First-principles data

defect chalcopyrite CdGa2S4 (space group I-4) by MS2 -> cell volume per atom 22.8 Å³ per atom; vs lab value: volume 22.37 Å³/atom (diffraction)